First-principles data

CHGNet 0.3.0 (machine-learned potential) run on MnCoB2 (space group Pmn21), +2.4% strain applied along the [001] axis finished: V/N = 8.1 Å3/atom
DFT (PBE) run on In2Ga3AlN6 (space group P3m1), +1.6% biaxial strain in the (11-20) plane finished: V/N = 13.2 Å3/atom
PET-OMAD-S+D3(BJ) (machine-learned potential) run on GeHf5N8 (space group Pm) finished: V/N = 14.8 Å3/atom
DFT (PBEsol) run on GeSi3 (space group P3m1), +3% biaxial strain in the (0001) plane finished: V/N = 22.1 Å3/atom
DFT (PBE) run on ordered Zr0.25Ti0.75N (space group C2/m), -1.5% strain applied along the [001] axis finished: V/N = 10.2 Å3/atom
PET-OMat-S (machine-learned potential) run on LuTaO4 (lutetium orthotantalate) (space group P-4m2), external pressure of 6 GPa finished: V/N = 10.9 Å3/atom; vs experiment: LuTaO4 (P2/c) at ambient pressure: volume 11.92 Å³/atom (diffraction)
PBE+D3(BJ) run on HfSSe (space group P3m1) (remark: doubtful) finished: V/N = 22.9 Å3/atom
PBE+U run on Cr2Co3O8 (space group Cmce) finished: V/N = 11.0 Å3/atom
GFN1-xTB (tight binding) run on ordered W0.5Mo0.5S2 (space group P-3m1), (0001)-plane biaxial strain: -2% (remark: doubtful: it relaxed to a cell whose proportions differ from the given one's by over 8%) finished: V/N = 16.7 Å3/atom
SCAN run on cubic barium lead oxide (space group Pm-3m) finished: V/N = 16.1 Å3/atom; vs experiment: BaPbO3 (C2/m): volume 15.47 Å³/atom (diffraction)
PET-OMAD-S (machine-learned potential) run on B3N2P (space group Imm2), +0.8% strain applied along the [100] axis finished: V/N = 7.7 Å3/atom
optB88-vdW run on Sn3PbSe2Te2 (space group I4/mmm) finished: V/N = 31.7 Å3/atom
DFT-LDA run on LaScAl2O6 (space group R32) finished: V/N = 9.9 Å3/atom
r2SCAN meta-GGA run on Pt4GeV (space group P-6m2), +1.2% biaxial strain in the (0001) plane finished: V/N = 15.4 Å3/atom
PET-OMat-S (machine-learned potential) run on InBAsSb (space group Pmm2) (remark: doubtful: it relaxed to a cell whose proportions differ from the given one's by over 8%) finished: V/N = 23.3 Å3/atom
PBE+D3(BJ) run on In2GaP2Sb (space group P3m1) finished: V/N = 27.1 Å3/atom
EAM (force field) run on PtNi2Al3 (space group Fmm2), -2.4% uniaxial strain along [100] finished: V/N = 14.4 Å3/atom
PW91 run on AuCo2Sn (space group P-6m2) finished: V/N = 17.1 Å3/atom
revPBE run on Ti4CN3 (space group Pm-3m), external pressure of 7.5 GPa finished: V/N = 9.6 Å3/atom
DFT (PBE) run on ZrMoN2 (space group R-3m), (10-10)-plane biaxial strain: +1.5% finished: V/N = 11.2 Å3/atom
DFT-LDA run on wurtzite AlSb (space group P63mc), -0.75% biaxial strain in the (10-10) plane finished: V/N = 28.1 Å3/atom; vs experiment: unstrained AlSb (F-43m): volume 28.86 Å³/atom (diffraction)
DFT (PBEsol) run on AlP (space group P63/mmc) finished: V/N = 19.4 Å3/atom
MACE-MPA-0 (machine-learned potential) run on TaN (space group P63mc) (remark: doubtful: it relaxed to a cell whose proportions differ from the given one's by over 8%) finished: V/N = 12.7 Å3/atom; vs experiment: TaN (P6/mmm): volume 11.28 Å³/atom (diffraction)
DFT (PBEsol) run on ordered Ge0.875Sn0.125 (space group P3m1) finished: V/N = 24.3 Å3/atom
DFT (PBE) run on HfSi (space group Cmmm) finished: V/N = 17.7 Å3/atom; vs experiment: HfSi (Pnma): volume 16.97 Å³/atom (diffraction)
CHGNet 0.3.0 (machine-learned potential) run on TaMn2 Laves phase, (0001)-plane biaxial strain: -1.6% finished: V/N = 13.0 Å3/atom; vs experiment: unstrained TaMn2 (P63/mmc): volume 13.26 Å³/atom (diffraction)
MACE-MPA-0 (machine-learned potential) run on Fe2CoNi2 (space group I4mm), -3.6% strain applied along the [001] axis finished: V/N = 11.3 Å3/atom
DFT (PBE) run on Sn2Si3Ge5 (space group R3m), -3% uniaxial strain along [1-100] finished: V/N = 24.7 Å3/atom
PET-OMat-S (machine-learned potential) run on ZnSiO3 (space group Ibam), +0.75% uniaxial strain along [100] finished: V/N = 14.4 Å3/atom; vs experiment: unstrained ZnSiO3 (C2/c): volume 11.05 Å³/atom (diffraction)
PET-OMat-S (machine-learned potential) run on Ba2MgOsO6 (space group Fm-3m), external pressure of 3 GPa finished: V/N = 13.3 Å3/atom
revTPSS run on alpha′-Ag3In finished: V/N = 17.7 Å3/atom; vs experiment: volume 17.79 Å³/atom (diffraction)
MACE-MPA-0 (machine-learned potential) run on TaAl2 (space group Cmmm) finished: V/N = 16.0 Å3/atom